* AlGa3P4 (P-43m), on the lattice of AlIn3P4: r2SCAN (remark: without LO-TO splitting) highest zone-center phonon 339 cm⁻¹
* SnF₂Br₂ (Cmmm), +2.4% biaxial strain in (010), no Poisson relaxation: rVV10 (remark: without LO-TO splitting) highest zone-center phonon 310 cm⁻¹
* strontium hafnium tin oxide Sr₃Hf₂SnO₉ (P4/mmm): MACE-MPA-0 (machine-learned potential) volume 14.1 Å³ per atom
* intermetallic NbRh (P4/mmm): r2SCAN bulk modulus 239 GPa
* lanthanum yttrium lutetium oxide La₂YLuO₆ (P3m1): WC (remark: doubtful) hole mass (harmonic mean over directions) 3.687 m_e
* lithium arsenide (Fm3̄m): WC+SOC theoretical band gap 1.08 eV
* perovskite magnesium metagermanate (Pnma), -3% strain applied along the [001] axis: PBEsol electron effective mass 0.39 electron masses
* intermetallic PtNi₃Al₄ (P4/mmm), biaxially strained by +2% in the (100) plane: PBEsol theoretical band gap 0.00 eV
* LiAgF2 (P63/mmc): PBE theoretical band gap 1.79 eV
* cobalt iodide (P3̄m1): rev-vdW-DF2 magnetic moment 0.33 μB per atom
* vanadium gallium telluride V₄GaTe₈ (F4̄3m): r2SCAN formation energy -0.53 eV per atom
* TaTi3Si4 (Pmmm), +0.8% uniaxial strain along [100]: PBEsol volume 14.5 Å³ per atom
* intermetallic TiW (P2₁/m), biaxially strained by +1.5% in the (001) plane: LDA volume 15.6 Å³ per atom
* titanium dioxide (P4₂/mnm), in the GeO₂ lattice: LDA theoretical smallest direct gap 1.926 eV; vs lab value: unstrained TiO2 (rutile, P42/mnm): smallest direct gap = 3.2 eV
* intermetallic Nb₂TiRe (P2/m), biaxially strained by -2.4% in the (001) plane: PBEsol volume 15.9 Å³ per atom
* AgCuAs2Se2 (Pmn21): PET-OMat-S (machine-learned potential) formation energy -0.08 eV per atom
* Cr2AlC MAX phase (P63/mmc): MS2 formation energy -0.02 eV per atom
* copper chromium titanium telluride CuCrTiTe₄ (Ima2): MACE-MPA-0 (machine-learned potential) (remark: doubtful) lowest optical phonon at the zone centre (negative if imaginary) 25.66 cm⁻¹
* HgZnTe2 (P3m1), +0.5% uniaxial strain along [0001]: PBEsol lattice constant a 4.429 Å, lattice constant c 7.362 Å, density 6.920 g/cm³, mean distance to the nearest neighbour 2.688 Å, shortest distance from Hg to its first shell of neighbours 2.790 Å, longest distance from Hg to its first shell of neighbours 2.799 Å
* ScAlIn2O6 (R3), -3% uniaxial strain along [0001]: PET-OMAD-S (machine-learned potential) energy relative to the unstrained cell 5.720 meV/atom, uniaxial stress, positive in tension -5.315 GPa
* lanthanum bismuth aluminum oxide LaBiAl₂O₆ (I4̄2m): PBE theoretical smallest direct gap 2.697 eV
* TaPt₂Se₄Te₂ (C2/m): PBEsol formation energy -0.32 eV per atom
* scandium indium gallium nitride Sc₂InGaN₄ (I4/mmm), +3% biaxial strain in (001), no Poisson relaxation: PBE energy relative to the unstrained cell 23.76 meV/atom, mean in-plane stress, positive in tension 10.45 GPa
* cadmium beryllium zinc telluride Cd₂Be₂ZnTe₅ (R3m): SevenNet-0 (machine-learned potential) lowest optical phonon at the zone centre (negative if imaginary) 22.08 cm⁻¹
* ordered W₀.₅Mo₀.₅Se₂ (P6̄m2), biaxially strained by -1.2% in the (0001) plane: PBE+D3(BJ) lattice constant a 3.240 Å, lattice constant c 12.82 Å, density 8.486 g/cm³, mean distance to the nearest neighbour 2.525 Å, shortest distance from Se to its first shell of neighbours 2.520 Å, longest distance from Se to its first shell of neighbours 2.529 Å
* silicon-XII: PBE (remark: doubtful) elastic Debye temperature 609.7 K; vs lab value: Si (phase not stated): Debye temperature = 645 K (low temperature limit)
* cubic cobalt monogermanide, under 20 GPa pressure: RPBE lowest optical phonon at the zone centre (negative if imaginary) 155.5 cm⁻¹
* HfZrSeS₃O₂, 2D form, in-plane ε_xx = ε_yy = -1%: GLLB-SC electron effective mass 0.88 electron masses
* YScInN3 (P3m1): GW (G0W0 from PBE) theoretical smallest direct gap 2.885 eV
* bismuth telluride (R3̄m): LDA (remark: doubtful: the gap is so narrow that the bands may be crossed or inverted) theoretical band gap 0.14 eV; vs lab value: band gap = 0.15 eV (rhombohedral tetradymite, spectroscopy)
* scandium iron aluminum oxide Sc₂FeAlO₆ (Fm3̄m): PBE density of states within about 0.2 eV of the Fermi level 0.355 states/eV per atom, spin polarisation near the Fermi level -97.07 %, largest spin moment on one atom 0.950 μB
* GeSSe, 2D form: PBEsol mean distance to the nearest neighbour 2.464 Å, height between the outermost atoms 2.903 Å, lattice constant a 3.480 Å, mean distance from the Ge site to its 6 nearest neighbours 2.480 Å